Calculated properties

compound & symmetry & system & method & remark & calculated minimum direct energy gap [eV] & experiment \\
\hline
HfZrO4 & P21 & - & DFT-PBE & - & 4.206 & - \\
α-Sn(110) slab & - & 11.5 Å thick hydrogen-passivated film & DFT-PBEsol & - & 0.350 & bulk Sn (Fd-3m): band gap = 0 eV (at an unstated temperature) \\
ordered BiSbSe$_{0.5}$S$_{1.5}$Te & Pm & isolated sheet, 1 monolayer & HSE06@PBE & - & 1.791 & - \\
aluminum antimonide AlSb & - & - & DFT-PBEsol & - & 1.207 & smallest direct gap = 2.22 eV (zincblende) \\
alpha-Ga$_2$O$_3$(0001) slab & - & 4.5 Å slab & PBE0@PBE & - & 4.918 & bulk Ga2O3 (corundum, R-3c): smallest direct gap = 5.32 eV \\
indium oxide In$_2$O$_3$ & Pbcn & (100) facet, 4.0 Å slab & DFT-PBE & - & 0.991 & bulk In2O3 (bixbyite, Ia-3): optical gap = 3.71 eV \\
Hf$_2$ZrS$_2$Se$_4$ & Cm & - & TPSS & - & 1.339 & - \\
BeZn2S2Te & Imm2 & (010) surface, 5.9 Å film & PBE+D3(BJ) & - & 1.609 & - \\
diamond cubic Si & Fd-3m & (001) surface, 10.9 Å film, hydrogen-capped & HSE06@PBE & - & 1.818 & bulk Si (Fd-3m): smallest direct gap = 3.4 eV (298 K, at Γ) \\
Ga2AlN3 & P3m1 & (11-20) surface, 9.5 Å film & PBE0@PBE & - & 3.925 & Ga2AlN3 (alloy, P63mc): band gap = 4.09 eV (film, photoluminescence peak) \\
LiP5 & Pna21 & (100) surface, 10.5 Å film & DFT-PBE & - & 0.712 & - \\
chalcopyrite CuInSe2 & I-42d & - & HSE06+D3(BJ) & doubtful: differences from other cells or methods may come from unequal k-meshes, smearings or other settings & 0.666 & band gap = 1.0 eV \\
AlPN$_2$ & C2/m & isolated sheet, 2 layers thick & rev-vdW-DF2 & - & 1.930 & - \\
gallium phosphide GaP & - & (110) facet, 17.3 Å slab & DFT-r2SCAN & - & 2.017 & bulk GaP (zincblende, F-43m): smallest direct gap = 2.8 eV (0 K) \\
Al$_2$NP(11-20) slab & P3m1 & 10.5 Å slab & DFT-HSE06 & - & 1.806 & - \\
tantalum vanadium oxide TaVO$_5$ & P2$_1$/m & - & DFT-HSE06 & - & 3.257 & - \\